Simulation summary

Cd4SSeTe2 (Pmm2)
functional: DFT (PBE)
elastic Debye temperature θD: 173.4 K

rutile (TiO2)
functional: HSEsol
theoretical minimum direct energy gap: 3.330 eV
lab value: smallest direct gap = 3.2 eV (rutile)

half-Heusler ZnLiAs
functional: DFT (PBEsol)
theoretical VBM–CBM gap: 0.67 eV
lab value: band gap = 1.5 eV (direct)

rhombohedral GaAsP2Se6 (No. 146), 2D sheet, 4 ML
functional: HSE06@PBE
theoretical minimum direct energy gap: 1.467 eV

triclinic Al5PSbAs3 (No. 1), neutral aluminum-site vacancy (next to 2 As and 2 Sb), 30 atoms/cell
functional: DFT (PBEsol)
remark: doubtful
total spin moment ms of the cell: 0.082 μB
largest atomic spin magnetic moment: 0.010 μB

orthorhombic Mo2WNbS8 (No. 25), arsenic substitutional on sulfur (next to 1 Mo and 2 Nb), on 1 of 16 sublattice sites
functional: rev-vdW-DF2
substitution energy: 2.31 eV

ilmenite-type NbLiO3 (No. 148), (0001) face, 14.2 Å thick layer
functional: optB88-vdW
E_surf: 0.53 J m-2

orthorhombic AuLiAsCl (No. 59), (010) face, 9.5 Å thick layer
functional: DFT (PBE)
remark: doubtful
workfunction: 4.66 eV

monoclinic MoTiSi2 (No. 11), (010) face, 5.9 Å thick layer
functional: DFT-LDA
E_surf: 2.27 J m-2

hexagonal close-packed Pt
functional: DFT (PBE)
electronic DOS in a window of about ±0.2 eV centered on the Fermi energy: 1.936 states/eV per atom
⟨vF⟩: 3.665 10⁵ m/s

trigonal Si2GeSn (No. 156), neutral tin-on-germanium antisite, 36 atoms/cell
functional: r2SCAN meta-GGA
electronic DOS in a window of about ±0.4 eV centered on the Fermi energy: 0.043 states/eV per atom

SrPdPt (Imma)
functional: r2SCAN meta-GGA
mean atomic volume: 20.1 A^3/atom

monoclinic AlGaO3 (No. 12), (001) face, 5.6 Å thick layer
functional: DFT (PBE)
theoretical VBM–CBM gap: 2.13 eV
lab value: AlGaO3 (alloy, R-3c): band gap = 6.45 eV (film, XPS energy-loss onset)

monoclinic Ag2Te, (001) face, 15.5 Å thick layer
functional: DFT (PBE)
average nearest-neighbor distance: 2.827 Å
height difference between the highest and lowest nuclei in the film: 13.28 Å
minimum distance between any two atoms: 2.743 Å

cubic Al4CdZnO8 (No. 216)
functional: r2SCAN meta-GGA
electron effective mass: 0.35 m₀

Cd5SeTe4 (R3m), (010) surface, 9.1 Å film
functional: DFT (PBEsol)
ionization potential (IP): 5.35 eV

monoclinic Al3Ga2NP4 (No. 8), (010) face, 5.6 Å thick layer
functional: DFT (PBEsol)
ionization potential (IP): 5.54 eV

monoclinic Bi4Sb3AsSe6Te6 (No. 6)
functional: PBE+D3
remark: doubtful: it includes the strain energy of another functional's geometry
ΔH_mix relative to Bi2Sb2Se3Te3 (Cm) and Bi2As2Se3Te3 (Cm): 2.514 meV/atom

CsBiF6 (R-3), (11-20) surface, 12.4 Å film
functional: HSE06@PBE
EA: 6.39 eV

trigonal WNbSe2Te2 (No. 156), indium substitutional on tungsten, on 1 of 4 sublattice sites
functional: MACE-MPA-0 (machine-learned potential)
remark: doubtful: it includes the strain energy of another functional's geometry
substitution energy: 1.76 eV

tetragonal Pd2Si (No. 139), neutral silicon self-interstitial, (001)-oriented, in-plane biaxial strain of +1.5%, supercell size 24 atoms
functional: DFT (PBEsol)
maximum host-atom displacement: 0.059 Å

orthorhombic TiHfGe2 (No. 38), (010) face, 3.8 Å thick layer
functional: DFT (PBEsol)
workfunction: 4.13 eV

CrNi3 (I4/mmm), (100) surface, 3.5 Å film
functional: revPBE
remark: not the ground state
workfunction: 4.27 eV

tetragonal AlIn2P2Sb (No. 107), (100) face, 7.4 Å thick layer
functional: r2SCAN meta-GGA
theoretical VBM–CBM gap: 0.00 eV

trigonal Zr2Rb2KCsF12 (No. 156)
functional: vdW-DF
heat of formation: -3.71 eV atom⁻¹

rhombohedral Al10MoNb (No. 148), neutral molybdenum-on-niobium antisite, 48 atoms/cell
functional: DFT (PBEsol)
electronic DOS in a window of about ±0.4 eV centered on the Fermi energy: 0.227 states/eV per atom

rhombohedral Ga2ScInO6 (No. 146)
functional: MACE-MPA-0 (machine-learned potential)
mean atomic volume: 11.3 A^3/atom

Pb2SO, sheet
functional: DFT (PBEsol)
remark: doubtful: the cell and its end members may not have kept one structure
E_mix (reference: PbO and PbS sheets of the same type): 281.2 meV/atom

rhombohedral Bi (No. 166), (11-20) face, 4.6 Å thick layer
functional: DFT (PBE)
workfunction: 4.03 eV
lab value: Bi (α-As type, R-3m): work function = 4.3 eV

cubic TiMo (No. 221), (110) face, 11.1 Å thick layer
functional: DFT (PBEsol)
workfunction: 4.65 eV

monoclinic NiPdGe2 (No. 11)
functional: DFT (PBEsol)
heat of formation: -0.43 eV atom⁻¹

C49 TiSi2 (Cmcm)
functional: r2SCAN meta-GGA
mean atomic volume: 14.2 A^3/atom
lab value: TiSi2 (Fddd): volume = 14.14 Å³/atom (diffraction)